Simulation summary

Formula & Symmetry & System & Theory & Remark & Result & measured \\
\hline
W & - & - & rev-vdW-DF2 & - & volume per atom 16 Å3/atom & volume 15.85 Å³/atom (diffraction) \\
orthorhombic Cl$_3$CsSr & Cmcm & +0.75% isotropic strain within the (100) plane & PBEsol+D3(BJ) & doubtful: it relaxed to a cell whose proportions differ from the given one's by over 8% & directionally averaged hole effective mass (harmonic mean) 1.484 mₑ; E(ε) − E(0) 0.587 meV per atom; mean in-plane normal stress in the tension-positive convention 0.405 GPa & - \\
TiPtS4 & P2/m & - & PBE+D3(BJ) & - & lowest zone-center optical phonon frequency (negative if imaginary) -204.7 cm^-1 & - \\
Ge2SiN4 & Cc & - & r2SCAN & - & lowest zone-center optical phonon frequency (negative if imaginary) 172.1 cm^-1; direction-averaged optical dielectric constant 4.958; long-wavelength index of refraction (isotropic average) 2.227 & - \\
zinc-blende InP & F-43m & -1% biaxial strain in the (001) plane & GW (G0W0 from LDA) & - & calculated minimum direct band gap 1.292 eV & unstrained InP (F-43m): band gap 1.35 eV (300 K) \\
rhombohedral C$_5$Pb$_2$Si$_3$ & R3m & - & TPSS & - & calculated E$_g$ 0.0 eV & - \\
TaMoC2 & P4/mmm & - & PBE & without LO-TO splitting & top zone-centre optical mode 591 cm^-1 & - \\
orthorhombic InS$_4$Sb & Cmmm & 6 GPa & optB88-vdW & - & calculated E$_g$ 0.0 eV & - \\
TaNb4N5 & R-3m & - & r2SCAN+rVV10 & - & density of states within about 0.2 eV of the Fermi energy 0.471 states/eV per atom & - \\
tetragonal Al$_2$Ga$_4$N$_8$SbY & I-4m2 & - & PET-OMat-S (machine-learned potential) & - & formation energy -0.5 eV atom⁻¹ & - \\
S & Pm-3m & +1% uniaxial strain along [111] & AM05 & - & density of states within about 0.2 eV of the Fermi energy 0.445 states/eV per atom; Fermi velocity averaged over the Fermi surface 15.12 10⁵ m/s & - \\
SnGeS2 & P4/mmm & - & vdW-DF-C09 & - & calculated E$_g$ 0.0 eV & - \\
SnSSe & R3m & - & LDA & - & volume per atom 24 Å3/atom & - \\
rhombohedral Ca$_2$ClN & R-3m & under uniaxial strain of -1% in the [0001] direction & PET-OMAD-S (machine-learned potential) & - & volume per atom 18 Å3/atom & - \\
HfRu2NiSi4 & Pm & -0.5% uniaxial strain along [001] & r2SCAN & - & largest Ru–ligand distance in the first coordination shell 3.077 Å; average transverse strain 0.228 % & - \\
rhombohedral Cu$_2$MgMn$_3$O$_8$ & R-3m & - & PBE & doubtful: the gap is so narrow that the bands may be inverted & electron effective mass 0.82 mₑ & - \\
YMnNbO6 & P312 & - & r2SCAN & - & magnetic moment 0.3 Bohr magnetons per atom & - \\
trigonal Ge$_3$N$_4$ & P31c & - & PET-OMat-S (machine-learned potential) & without LO-TO splitting & top zone-centre optical mode 850 cm^-1 & Ge3N4 (Fd-3m): highest zone-centre phonon 856 cm⁻¹ (powder, Raman spectroscopy) \\
Hf3Zr2Se10 & P-3m1 & +0.5% biaxial strain in the (0001) plane & HSE06@PBE & - & calculated E$_g$ 1.0 eV & - \\
orthorhombic MgSe$_3$Zn$_2$ & Imm2 & under uniaxial strain of +3% in the [001] direction & GLLB-SC & - & directionally averaged hole effective mass (harmonic mean) 0.393 mₑ & - \\
trigonal Ge$_4$LiNaO$_6$ & P-3m1 & - & SevenNet-0 (machine-learned potential) & - & volume per atom 13 Å3/atom & - \\
KNbO3 & Pm-3m & +1.5% biaxial strain in the (001) plane & PBE & - & calculated minimum direct band gap 2.047 eV & - \\
cubic spinel CdIn$_2$O$_4$ & - & +0.75% isotropic strain within the (110) plane & RPBE & - & calculated minimum direct band gap 1.065 eV & - \\
orthorhombic Cd$_3$MgS$_2$Se$_2$ & Amm2 & +2.4% biaxial strain parallel to (010), zero out-of-plane strain & r2SCAN & - & directionally averaged hole effective mass (harmonic mean) 0.374 mₑ & - \\
CsCl-type CuZr & - & -1.5% isotropic strain within the (111) plane & LDA & - & volume per atom 16 Å3/atom & - \\
CsBiNb2O7 & P4/mmm & - & PBE & doubtful: it includes the strain energy of another functional's geometry & formation energy -2.2 eV atom⁻¹ & - \\
trigonal GaN$_3$ScY & P3m1 & - & PBEsol & - & volume per atom 12 Å3/atom & - \\
tetragonal Ba$_2$CaO$_6$W & I4/m & -4.5% biaxial strain parallel to (110), zero out-of-plane strain & vdW-DF & doubtful & electron effective mass 0.87 mₑ & - \\
tetragonal Rh$_2$Si$_2$Y & I4/mmm & 2 GPa & r2SCAN & - & a-axis length 4.028 Å; length of lattice vector c 9.905 Å; volumetric mass density 7.252 g/cc; nearest-neighbor distance averaged over all atoms 2.522 Å; shortest Si–neighbor distance in the first coordination shell 2.380 Å; largest Si–ligand distance in the first coordination shell 2.418 Å & Rh2Si2Y (I4/mmm) at ambient pressure: a = 4.018, c = 9.897 Å (powder, X-ray diffraction) \\
Mg2AsI & P3m1 & - & PBEsol & doubtful & directionally averaged hole effective mass (harmonic mean) 0.294 mₑ & - \\
HfZr3O8 & I-42m & at 6 GPa & PBEsol & - & calculated minimum direct band gap 4.065 eV & - \\
monoclinic CrNaO$_2$ & C2/m & - & PBEsol & - & calculated E$_g$ 1.4 eV & - \\